DFT results

At the AM05 level, PbGe (F-43m) shows a density of states within about 0.4 eV of the Fermi energy of 0.174 states/eV per atom.

According to PBE, the hafnium titanium nitride HfTi2N3 (I4/mmm) has a density of states within about 0.4 eV of the Fermi energy of 0.396 states/eV per atom.

According to r2SCAN+rVV10, intermetallic RuCoNi (P3m1) has a density of states within about 0.4 eV of the Fermi energy of 1.171 states/eV per atom, a spin polarization P close to the Fermi level of -25.45 % and a maximum local spin moment of 1.965 Bohr magnetons.

According to PBE, a neutral Ti vacancy (site 1 of 2) in Ti3CN2 (C2/m) (30-atom cell) has a density of states within about 0.4 eV of the Fermi energy of 0.271 states/eV per atom.

According to PBEsol, Cu substituting for Pd (site 2 of 2) in Co4Pd3 (C2/m) (16.7% Cu) (remark: doubtful: the average over energy may be far from the value at the Fermi level itself, and can even change the other way) has a density of states within about 0.4 eV of the Fermi energy of 0.985 states/eV per atom and a spin polarization P close to the Fermi level of -61.75 %.

According to PBEsol, Pd substituting for Ni (site 2 of 2) in Fe2CoNi3B6 (Amm2) (1 in 6) has a density of states within about 0.4 eV of the Fermi energy of 0.491 states/eV per atom, a spin polarization P close to the Fermi level of -12.65 %, a M_tot per cell of 4.546 Bohr magnetons and a maximum local spin moment of 1.035 Bohr magnetons.

At the PW91 level, a neutral Sc vacancy in CsScCl3 (P63/mmc) (30-atom cell) (remark: doubtful: the average over energy may be far from the value at the Fermi level itself, and can even change the other way) shows a density of states within about 0.4 eV of the Fermi energy of 0.172 states/eV per atom.

According to PBE, As substituting for Si (next to 3 Li and 4 Si) in Li2ZnSi3 (Cm) (1 in 12) has a density of states within about 0.4 eV of the Fermi energy of 0.208 states/eV per atom.

At the WC level, arsenic substituting for silicon (site 1 of 4) in platinum palladium silicide Pt3PdSi4 (Pm) (25% As) shows a density of states within about 0.4 eV of the Fermi energy of 0.326 states/eV per atom.

According to GFN1-xTB (tight binding), As substituting for Se in a sheet of NbSe2 (under -0.75% of biaxial strain in its plane, 12.5% As) has a density of states within about 0.4 eV of the Fermi energy of 0.845 states/eV per atom.

At the PBE level, neutral interstitial hydrogen in CaB3C3 (R3m) (28-atom cell) shows a density of states within about 0.4 eV of the Fermi energy of 0.257 states/eV per atom.

According to LDA (VWN), hafnium substituting for zirconium in zirconium tungsten carbide ZrWC2 (P-6m2) (25% Hf) has a density of states within about 0.4 eV of the Fermi energy of 0.577 states/eV per atom.

At the LDA level, a neutral vacant silver site (next to 9 Ag and 3 In) in intermetallic Ag3In (P-3m1) (36-atom cell) (remark: doubtful) shows a density of states within about 0.4 eV of the Fermi energy of 0.298 states/eV per atom.

According to PBEsol, nitrogen substituting for oxygen (site 1 of 6) in titanium vanadium oxide Ti5VO10 (Amm2) (5% N) has a density of states within about 0.4 eV of the Fermi energy of 0.541 states/eV per atom, a spin polarization P close to the Fermi level of 19.29 %, a M_tot per cell of 4.861 Bohr magnetons and a maximum local spin moment of 1.525 Bohr magnetons.

At the WC level, silver substituting for platinum (site 3 of 4) in Pt4SiGe3 (Pm) (25% Ag) shows a density of states within about 0.4 eV of the Fermi energy of 0.330 states/eV per atom.

According to r2SCAN, hcp Mg has a density of states within about 0.4 eV of the Fermi energy of 0.353 states/eV per atom.

At the LDA level, oxygen substituting for nitrogen (site 1 of 2) in zirconium titanium nitride Zr2TiN3 (Immm) (16.7% O) shows a density of states within about 0.4 eV of the Fermi energy of 0.400 states/eV per atom.

According to rev-vdW-DF2, Si4Ge3Sn (P3m1) has a density of states within about 0.4 eV of the Fermi energy of 0.087 states/eV per atom.

At the PBEsol level, the zirconium tungsten nitride ZrWN2 (P-6m2) shows a density of states within about 0.4 eV of the Fermi energy of 0.393 states/eV per atom.

In experiments on Ni (Fm-3m), the ordered moment is 0.62 μB (for Ni, neutron scattering). In experiments on Ni (Fm-3m), the product of resistivity and mean free path is 18.3 10⁻¹⁶ Ω m² (film, 295 K, by Fuchs' model, Fuchs-Sondheimer fit of resistivity against thickness). According to PBEsol, Ni (Fm-3m) has a density of states within about 0.4 eV of the Fermi energy of 1.522 states/eV per atom, a spin polarization P close to the Fermi level of -66.33 %, a maximum local spin moment of 0.636 Bohr magnetons and a (ρλ)_avg over directions of 3.916 10⁻¹⁶ Ω m².

At the LAK level, cadmium substituting for indium in intermetallic Au3AgIn (P3m1) (1 in 6) shows a density of states within about 0.4 eV of the Fermi energy of 0.341 states/eV per atom.

At the PBEsol level, MnCo6Pt (P4/mmm) (remark: doubtful) shows a density of states within about 0.4 eV of the Fermi energy of 1.572 states/eV per atom and a spin polarization P close to the Fermi level of -12.20 %.

At the PBE+D3 level, the aluminum carbide Al4C (R-3m) shows a density of states within about 0.4 eV of the Fermi energy of 0.202 states/eV per atom.

According to PBEsol, a neutral native tantalum interstitial in tantalum niobium carbide TaNbC (P3m1) (27-atom cell) has a density of states within about 0.4 eV of the Fermi energy of 0.391 states/eV per atom.